Calculated properties

With GFN1-xTB (tight binding), we obtain for B2NAs (space group Amm2) (remark: doubtful: it relaxed to a cell whose proportions differ from the given one's by over 8%) a V/N of 12.6 Å³ per atom. With GGA-PBE, we obtain for ordered MoS1.5Te0.5 (space group Ima2) an electronic density of states near the Fermi level (within about 0.4 eV) of 0.459 states/eV per atom. With rev-vdW-DF2, we obtain for WReS4 (space group P-6m2) (at 6 gigapascals) an electronic density of states near the Fermi level (within about 0.2 eV) of 0.507 states/eV per atom. Calculations on CeIr5 (space group P6/mmm) (at 15 GPa) with r²SCAN yield an electronic density of states near the Fermi level (within about 0.2 eV) of 1.051 states/eV per atom. Calculations on ordered CuIn0.5Al0.5Se2 (space group I-4) (uniaxial strain ε = +3% along [100]) with r²SCANh yield a calculated smallest direct gap of 1.313 eV. Calculations on wurtzite CdS (under biaxial strain of +1% in the (0001) plane) with Stillinger-Weber (force field) yield a V/N of 25.2 Å³ per atom. As measured, unstrained CdS (P63mc) has a volume of 25.12 Å³/atom (diffraction). With PET-MAD-S 1.6 (machine-learned potential), we obtain for smithsonite (ZnCO3) (space group R-3c) (uniaxial strain ε = -1.2% along [0001]) a minimum optical phonon frequency ω_min at the Γ point (imaginary modes negative) of 144.1 cm⁻¹. With optB86b-vdW, we obtain for a sheet of ZrSSe (+0.5% biaxial strain in its plane) (remark: doubtful) an electron affinity of 5.31 eV. With revPBE, we obtain for NaAgSe (space group P4/nmm) (remark: without LO-TO splitting) an ω_max(Γ) of 148 cm⁻¹. With r²SCAN+rVV10, we obtain for r-BN (remark: doubtful) a unit cell dimension c of 9.758 Å. When it is measured, a = 2.504, c = 10.01 Å (r-BN). With r²SCAN, we obtain for Ir3CuAl12 (space group Pmm2) a first-shell Cu bond distance (max.) of 2.872 Å. With LDA+SOC, we obtain for Sn5Ge (space group Cm) an electronic density of states near the Fermi level (within about 0.4 eV) of 0.111 states/eV per atom. With GGA-PBEsol, we obtain for Mg2ZnO3 (space group P-3m1) (uniaxial strain ε = -1% along [0001]) (remark: without LO-TO splitting) an ω_max(Γ) of 618 cm⁻¹. Calculations on K5Sr2Sb3 (space group I4/mmm) with MACE-MPA-0 (machine-learned potential) yield a B0 of 16 GPa. Calculations on AgPd2AuIn2 (space group P3m1) with GGA-PBE yield an electronic density of states near the Fermi level (within about 0.2 eV) of 0.374 states/eV per atom. With r²SCAN+D4, we obtain for GaS (space group Fm-3m) an electronic density of states near the Fermi level (within about 0.2 eV) of 0.397 states/eV per atom, a mean carrier speed at the Fermi energy of 8.909 10⁵ m/s and a relative total energy (R-3m phase taken as zero) of 319.1 meV per atom. With GGA-PBE, we obtain for ScInGaAlS6 (space group R3) (biaxially strained by -1.5% in the (11-20) plane, cell otherwise fixed) an average nearest-neighbor distance ⟨dNN⟩ of 2.442 Å, a d_min(Ga–first shell) of 2.421 Å and a first-shell Ga bond distance (max.) of 2.548 Å. Calculations on AlN (ε = +1% along [0001], all other strain components zero) with GGA-PBE yield a direction-averaged optical dielectric constant of 4.497. In experiments on unstrained AlN (P63mc), the electronic permittivity is 4.6. With PBE0, we obtain for TiO2 (space group Pnma) a calculated band gap of 5.21 eV. In the lab, TiO2 (phase not stated) shows a band gap of 3.2 eV. With PET-OMat-S+D3(BJ) (machine-learned potential), we obtain for 1T-HfSe2 (space group P-3m1) (under biaxial strain of -0.5% in the (0001) plane) (remark: without LO-TO splitting) an ω_max(Γ) of 223 cm⁻¹. Calculations on Cu2ZnSnSe4 (space group I-42m) (under biaxial strain of -1.2% in the (001) plane) with PET-OMat-S+D3(BJ) (machine-learned potential) yield a V/N of 22.7 Å³ per atom. Measurements on unstrained Cu2ZnSnSe4 (I-42m) find a volume of 22.93 Å³/atom (diffraction). Calculations on CsKH6SnO6 (space group R3) with r²SCAN yield a V/N of 11.6 Å³ per atom. Calculations on TaVO5 (space group P21/m) (at 20 gigapascals) with r²SCAN yield a unit cell dimension a of 3.785 Å, a lattice parameter b of 3.613 Å, a unit cell dimension c of 12.07 Å, a volumetric mass density of 6.277 g/cc, an average nearest-neighbor distance ⟨dNN⟩ of 1.775 Å and a d_min(V–first shell) of 1.597 Å. Calculations on Mg5ZnO6 (space group Cmmm) (under biaxial strain of +0.5% in the (001) plane) with DFT-LDA yield an E_strain of 0.478 meV per atom and a mean biaxial stress (tension positive) of 1.629 GPa. Calculations on GeSi5C6 (space group P3m1) (at the lattice parameters of SnSi5C6) with GFN1-xTB (tight binding) yield a hole effective mass (harmonic mean over directions) of 0.722 m_0. With PET-OMAD-S (machine-learned potential), we obtain for ordered Hf0.5Ti0.5O2 (space group I-4m2) (uniaxial strain ε = +1% along [001]) (remark: without LO-TO splitting) an ω_max(Γ) of 676 cm⁻¹. With PET-OMat-S (machine-learned potential), we obtain for Fe3CoPt8 (space group P2/m) (remark: not the ground state; without LO-TO splitting) an ω_max(Γ) of 218 cm⁻¹. Calculations on ZnTe (space group P6422) with GGA-PBE yield a calculated band gap of 0.27 eV. As measured, ZnTe (F-43m) has a band gap of 2.28 eV (298 K). With GGA-PBEsol, we obtain for Ba2ScNbO6 (space group Pmm2) (under biaxial strain of +2.4% in the (010) plane) a unit cell dimension a of 4.182 Å, a lattice parameter b of 8.100 Å, a unit cell dimension c of 4.237 Å, a volumetric mass density of 5.883 g/cc, an average nearest-neighbor distance ⟨dNN⟩ of 2.148 Å and a first-shell O bond distance (max.) of 2.153 Å. With GGA-PBE, we obtain for TiVSi2 (space group Pmm2) (under biaxial strain of -1.2% in the (010) plane) a V/N of 13.7 Å³ per atom. Calculations on Hf2TiVN4 (space group P4mm) (at 2 gigapascals) with SCAN yield an electronic density of states near the Fermi level (within about 0.2 eV) of 0.485 states/eV per atom. With GGA-PBEsol, we obtain for a two-dimensional crystal of ordered MoSe0.5S1.5 (uniaxial strain of +2.4% parallel to the shortest primitive vector, no Poisson relaxation) a me* of 0.45 m_0.